We ran DFT (LDA) on monoclinic NaHSe [C2/m] (remark: doubtful: it relaxed to a cell whose proportions differ from the given one's by over 8%) and found that its volume is 20.9 Å³ per atom.
When trigonal ordered MgS0.125Se0.875 [P3m1] (-3% equibiaxial strain in (0001)) is calculated with PET-OMat-S (machine-learned potential), the volume is 25.6 Å³ per atom.
We ran DFT-r2SCAN on orthorhombic Hf2RuPdP2 [Pmm2] and found that its volume is 17.6 Å³ per atom.
We ran DFT-HSE06 on reidite (ZrSiO4) (at 12 GPa) and found that its volume is 9.4 Å³ per atom. Experimentally, ZrSiO4 (I41/a) at ambient pressure has a volume of 10.09 Å³/atom (diffraction).
We ran AM05 on cubic ScB3N4 [P-43m] and found that its volume is 7.7 Å³ per atom.
When trigonal Sb4S3Se2Te [P3m1] (uniaxial strain ε = -1.5% along [1-100]) is calculated with rev-vdW-DF2, the volume is 27.1 Å³ per atom.
We ran DFT-r2SCAN on orthorhombic HfZrTaO6 [Cmcm] and found that its volume is 10.6 Å³ per atom.
When trigonal Al4N2AsBi [P3m1] (at 10 GPa) is calculated with DFT-r2SCAN, the volume is 15.2 Å³ per atom.
We ran PET-OMAD-S (machine-learned potential) on Bi2AlS4Cl [C2/m] and found that its volume is 22.1 Å³ per atom.
We ran DFT-PBEsol on tetragonal ordered Mg0.125Zn0.875Se [I-42m] and found that its volume is 22.9 Å³ per atom.
We ran DFT-PBEsol on cubic MnAu2Sn [Fm-3m] (uniaxial strain ε = -1.5% along [111]) and found that its volume is 17.9 Å³ per atom.
We ran rev-vdW-DF2 on Pd6BBi2 [Fm-3m] and found that its volume is 16.6 Å³ per atom.
We ran PET-OMat-S (machine-learned potential) on trigonal In3Al3P4As2 [P3m1] and found that its volume is 24.4 Å³ per atom.
When Nb5Pb [Cmmm] is calculated with DFT-r2SCAN, the volume is 18.8 Å³ per atom.
We ran PET-OMat-S (machine-learned potential) on TiWNi2Si2 [P21/m] and found that its volume is 12.9 Å³ per atom.
We ran r²SCAN+D3(BJ) on cubic Kr [Fm-3m] and found that its volume is 46.3 Å³ per atom.
We ran DFT-PBEsol on cubic La3Cu4Sn4 [I-43m] and found that its volume is 22.6 Å³ per atom.
When monoclinic YBiCu2Te4 [P2/m] is calculated with N12, the volume is 27.5 Å³ per atom.
When monoclinic TaMoV2GeSi [Pm] is calculated with PET-OMat-S (machine-learned potential), the volume is 14.7 Å³ per atom.
We ran DFT-r2SCAN on monoclinic CoIr2Si4 [C2/m] and found that its volume is 13.7 Å³ per atom.
When monoclinic Ag5Ga3 [C2/m] is calculated with DFT-r2SCAN, the volume is 16.9 Å³ per atom.
We ran DFT-r2SCAN on CaAg2S4 [I41/a] and found that its volume is 21.3 Å³ per atom.
When monoclinic Na2Li4Ac2BiSb3 [Cm] is calculated with PET-MAD-S 1.6 (machine-learned potential), the volume is 26.2 Å³ per atom.
We ran r²SCAN+D3(BJ) on C6H4ClN3 [P-1] and found that its volume is 10.4 Å³ per atom. In experiments on it, the volume is 10.63 Å³/atom (100 K, diffraction).
We ran EAM (force field) on Ti3Mo13 [Amm2] and found that its volume is 15.9 Å³ per atom.
We ran DFT-HSE06 on tetragonal CdZnGe2As4 [I-4] (uniaxial strain ε = +1.6% along [001]) and found that its volume is 24.2 Å³ per atom.
We ran DFT-HSE06 on BaMgAg2Nb2O8 [P-3] and found that its volume is 14.8 Å³ per atom.
We ran PET-OMat-S+D3(BJ) (machine-learned potential) on orthorhombic C2N2Te2 [P2_12_12_1] (remark: doubtful: it relaxed to a cell whose proportions differ from the given one's by over 8%) and found that its volume is 23.5 Å³ per atom.
We ran rev-vdW-DF2 on orthorhombic TiRuAl [Amm2] (uniaxial strain ε = +1.5% along [001]) and found that its volume is 15.5 Å³ per atom.
We ran DFT-r2SCAN on In2Ga2As3Sb [Fmm2] and found that its volume is 27.1 Å³ per atom.
When BaZrS3 [I4/mcm] is calculated with DFT-r2SCAN, the volume is 25.1 Å³ per atom.
We ran r²SCAN+rVV10 on hexagonal PbS [P6_3mc] and found that its volume is 29.4 Å³ per atom. As measured, PbS (Fm-3m) has a volume of 26.15 Å³/atom (diffraction).